Q: What does r2SCAN, for the best-conducting or the mean polarisation give for the barium zirconium niobium oxide Ba8ZrNb19O36 (P4/mmm, #123) (remark: above a zero of ε1 at 0.89 eV that is too damped to count)?
A: The energy ħω_pl of the lowest plasma resonance (highest-conductivity or mean polarisation) is 13.35 eV.

Task: estimate the DD-r2SCANH result for LaTmO3 (Pnma) (remark: 4f levels left out).
Answer: theoretical E_gap 7.45 eV

Q: What does r2SCAN give for the (321) surface of Ti2Si (I4/mcm)?
A: The surface formation energy is 2.52 J m⁻².

Q: What does HSE06 give for Ba3Lu4O9 (R3)?
A: The theoretical E_g^dir is 5.07 eV, the ρ_calc is 8.03 g/cm3 and the energy relative to the most stable decomposition products is -9 meV per atom.
As measured, it has a band gap of 5.64 eV (powder, diffuse reflectance).

Task: estimate the r2SCAN result for the (001) surface of Sr3Ag4Ga4 (Immm).
Answer: WF 3.42 eV

Q: What does r2SCAN give for intermetallic Sc3Mg4Al (Immm, #71)?
A: The ρ_calc is 2.46 g/cm3, the energy relative to the most stable decomposition products is 29 meV per atom, the cohesive energy E_c is 2.95 eV per atom and the density of states at the Fermi energy is 0.67 per eV per atom.

Task: estimate the r2SCAN result for the titanium cadmium carbide Ti4CdC3 (P6_3/mmc, #194).
Answer: current spin polarisation (positive for majority spin) 0.00 %, smallest principal plasma frequency 1.64 eV, ω_p (maximum over directions) 3.77 eV, product of bulk resistivity and electron mean free path 22.2 10⁻¹⁶ Ω m², resistivity–mean free path product along the most favorable axis 16.9 10⁻¹⁶ Ω m² and (ρλ)_max (worst axis) 60.8 10⁻¹⁶ Ω m²

Q: What does r2SCAN give for intermetallic BaSn2 (P-3m1, #164)?
A: The ρ_calc is 5.77 g/cm3, the energy relative to the most stable decomposition products is -51 meV per atom, the cohesive energy E_c is 3.55 eV per atom and the density of states at the Fermi energy is 0.04 per eV per atom.

Task: estimate the r2SCAN result for the silver sulfide Ag2S3 (Fdd2, #43).
Answer: r2SCAN-calculated ε_inf 7.10

Q: What does r2SCAN give for Sc7NCl12 (R-3)?
A: The bulk modulus B is 34 GPa.

Task: estimate the Meep, on r2SCAN result for CsCl-type TiCo.
Answer: WGP extinction ratio at 248 nm 27.4 dB and wire-grid transmittance T at λ = 248 nm 52 %

Q: What does r2SCAN+rVV10 give for gallium(III) sulfide (Ga2S3) (P-3m1, #164)?
A: The lattice contribution to the thermal conductivity along a at room temperature (Boltzmann transport, r2SCAN functional) is 6.17 W/(m K), the r2SCAN lattice thermal conductivity κ_L in the b direction at room temperature from the phonon Boltzmann equation is 6.17 W/(m K), the lattice thermal conductivity along [001] at room temperature obtained by solving the BTE with r2SCAN force constants is 1.00 W/(m K), the κ-weighted median phonon MFP (r2SCAN, BTE, 300 K) is 22.1 nm, the Tr(κ_L)/3 of the isotopically pure material at room temperature (BTE, r2SCAN functional) is 4.48 W/(m K) and the 4-phonon to total scattering rate ratio for heat-carrying modes (phonon BTE, r2SCAN, 300 K) is 13.9 %.